DFT results

PET-OMAD-S (machine-learned potential) predicts that Ga6PSb5 (space group Cm) has a ΘD (elastic) of 251.0 K.
As measured, BiSI (Pnma) has a band gap of 1.63 eV (band-edge photoluminescence peak at room temperature). PBE0@PBE predicts that demicheleite-(I) (bismuth thioiodide) has a calculated band-gap energy of 3.10 eV.
PBE predicts that Ru2PdNiSi4 (space group Pm) has a density of 7.289 g/cm3, a mean nearest-neighbor separation of 2.395 Å, an a of 5.598 Å, a unit cell dimension b of 3.065 Å, a c-axis lattice parameter of 6.366 Å and an angle β between the conventional lattice vectors a and c of 90.07 °.
optB88-vdW gives monoclinic ordered As2S1.5Te1.5 (space group C2/m) a volume per atom of 26.1 Å3/atom.
PBE+D3(BJ) predicts that NbPtSSe3 (space group P3m1) (on the lattice of VPtSSe3) has a mean nearest-neighbor separation of 2.511 Å and an average nearest-neighbor distance at the 6-coordinate Nb site of 2.563 Å.
As measured, MoSSe (Janus 2H-type monolayer, P3m1) has a highest zone-centre phonon of 441 cm⁻¹ (monolayer, 298 K, Raman). vdW-DF2 predicts that 3R-MoSSe (space group R3m) (uniaxial strain ∥ [11-20]: +3%) (remark: without LO-TO splitting) has an ω_max(Γ) of 386 cm-1.
PBEsol gives trigonal Ca2BiCl (space group P3m1) (remark: doubtful) an average electronic part of the relative permittivity of 6.296 and a directionally averaged long-wavelength refractive index of 2.509.
PBE predicts that tetragonal La3Ge2N3O4 (space group I-4m2) has a volume per atom of 13.0 Å3/atom.